Computed values

a Pourbaix diagram (r2SCAN, with tabulated energies of ions and oxides) run on Pd2PtCu [Cmmm, orthorhombic], pH: 14, window: potential finished: thermodynamic driving force for aqueous decomposition at pH 14 and a potential of 0.8 V = 0.09 eV/atom, atomic fraction lost to dissolution or gas evolution at pH 14 and 0.8 V (excluding O and H) = 0.0 %, volume ratio of oxygen-containing solid products to the parent phase at pH 14 and 0.8 V = 1.0, cathodic stability limit in aqueous solution at pH 14 = -0.1 V, highest potential for aqueous stability at pH 14 = 0.67 V